## Mg$_{2}$RhPt$_{2}$ (I4/mmm), (103) facet
DFT (PBEsol) results
work function: 4.38 eV

## GeAsSe (Pnna)
HSE06+D3 results
average volume per atom: 24.0 Å^3/atom
lab value: volume = 24.94 Å³/atom (diffraction)

## indium disilicate (In$_{2}$Si$_{2}$O$_{7}$) (P2$_{1}$/c)
DFT (r2SCAN) results
enthalpy of formation: -2.51 eV per atom

## Na$_{13}$Nb$_{4}$O$_{17}$ (P-1)
DFT (r2SCAN) results
remark: the magnetic order is undecided
largest atomic magnetic moment: 0.84 Bohr magnetons

## CaBi2O5 (Pbca)
HSE06 with spin-orbit coupling results
theoretical band-gap energy: 1.70 eV

## Cu$_{2}$ZnSnTe$_{3}$Se (Cm), neutral Zn vacancy (VZn)
r2SCAN+rVV10 results
vacancy-induced Δμ$_{tot}$: 0.00 Bohr magnetons

## LuIn3O6 (Ia-3)
DFT (r2SCAN) results
net magnetization: 0.00 μB per atom

## Al3SbTe3 (Pmm2)
r2SCAN+D4 results
theoretical band-gap energy: 1.13 eV

## TcAl$_{2}$ (I4/mmm)
DFT (r2SCAN) results
ρ: 5.87 g/cm³
signed distance to the hull of all other phases (positive above): 68 meV atom⁻¹
cohesive energy: 4.93 eV per atom
density of states at the Fermi energy: 0.66 per eV per atom

## Sc$_{4}$Mo$_{12}$N$_{21}$ (Cm)
DFT (PBEsol) results
bulk modulus: 292 GPa

## Rb2MgO2 (Ibam), (110) surface
DFT (r2SCAN) results
remark: about 1.0 eV more on a face of like energy
semilocal ionization energy: 1.48 eV
electron affinity at the semilocal level: -1.63 eV

## Co$_{2}$NbAl (Cmcm)
DFT (r2SCAN) results
largest atomic magnetic moment: 1.19 Bohr magnetons
μ$_{0M}$: 0.44 T
absolute value of the spin polarization at E$_{F}$: 100 %
min(E$_{non}$-FM) − E$_{FM}$: 64 meV per magnetic atom
lab value: Co2NbAl (Fm-3m): saturation moment per atom = 0.338 μB (at 4.2 or 5 K); Co2NbAl (Fm-3m): ordered moment = 0.67 μB (for Co)

## YBiThTe$_{2}$ (R3m)
r2SCAN+D4 results
bulk modulus: 25 GPa

## InGaTeO6 (P321), (30-32) surface
DFT (r2SCAN) results
valence band maximum below the vacuum level: 7.47 eV

## AlSi$_{2}$C$_{2}$N (Cmc2$_{1}$)
r2SCAN, without spin-orbit coupling, averaged at 300 K, over all directions results
average effective mass of holes: 0.93 mₑ

## EuCu$_{11}$SiO$_{4}$(PO$_{4}$)$_{3}$ (Cm)
r2SCANh results
ρ: 5.14 g/cm³
signed distance to the hull of all other phases (positive above): 159 meV atom⁻¹